Calculated properties

Task: estimate the the Hubbard-I limit (on PBEsol, with multiplets scaled to measurement) result for CaCeP2 (I41/amd).
Answer: valency of the f-element ion within the Hubbard-I approximation 3 and energy to transfer an electron from the valence band to the f shell (Hubbard-I) 5.1 eV

Q: What does the Hubbard-I limit (on PBEsol, with multiplets scaled to measurement) give for BeTm2B3C2 (Pmc21)?
A: The valency of the f-element ion within the Hubbard-I approximation is 3 and the energy to transfer an electron from the valence band to the f shell (Hubbard-I) is 2.6 eV.

Task: estimate the the Hubbard-I limit (on PBEsol, with multiplets scaled to measurement) result for Eu2BN2Br (R-3m).
Answer: valency of the f-element ion within the Hubbard-I approximation 2